Within TM, Cd3Hg3S2Se4 (P-3m1) (cell parameters taken from Cd3Sn3S2Se4) is found to have a DOS near EF (about ±0.4 eV) of 0.347 states/eV per atom. ordered Al0.25Sc0.25In0.5N (C2/m) was studied in PBEsol, where its average volume per atom equals 11.2 A^3/atom. MgCd3S4 (P-43m) (-2.4% biaxial strain in the (001) plane) was studied in HSE06, where its average volume per atom equals 24.4 A^3/atom. SrSe2 (C2/c) was studied in LDA, where its average volume per atom equals 27.0 A^3/atom. Within HSE06, MgZn2In2O6 (R3m) is found to have a calculated band gap of 2.25 eV. Within PBE0, MgZn2S2Se (I-4m2) is found to have an average volume per atom of 21.8 A^3/atom. Within OFR2, Hf2AlC (R3m) is found to have an average volume per atom of 16.3 A^3/atom. Within HSE06, NiAs-type barium oxide is found to have a calculated band gap of 3.81 eV. Experiment gives BaO (NaCl structure, Fm-3m) a band gap of 3.98 eV (2 K, direct, at X). Within DD-r²SCANH+SOC, Tl3NbS4 (I-43m) is found to have a calculated Eg (direct) of 3.300 eV. Experimentally, Tl3NbS4 (I-43m) has a band gap of 2.58 eV. Within HSEsol, Mg4Rh3Cu (R-3m) is found to have a calculated band gap of 0.00 eV. Within DD-r²SCANH, AgCd2GaS4 (I-42m) is found to have a calculated band gap of 2.54 eV. Measurements on AgCd2GaS4 (Pmn21) find a band gap of 2.15 eV (300 K). Cs4TeSe (P4/mmm) was studied in r2SCAN, where its average volume per atom equals 54.9 A^3/atom. Ca2ZnO3 (Immm) was studied in PBEsol, where its K0 equals 115 GPa. SrCd3C4N8 (R-3m) was studied in PET-OMAD-S (machine-learned potential), where its K0 equals 83 GPa. ordered ZrIn0.5Al0.5 (P4/mmm) was studied in PET-OMAD-S (machine-learned potential), where its minimum optical phonon frequency ω_min at the Γ point (imaginary modes negative) equals 101.4 cm-1. Pb2Nb2O7 (C2/m) was studied in PBEsol, where its minimum optical phonon frequency ω_min at the Γ point (imaginary modes negative) equals -66.94 cm-1, its ⟨ε∞⟩ equals 5.686 and its mean long-wavelength refractive index equals 2.385.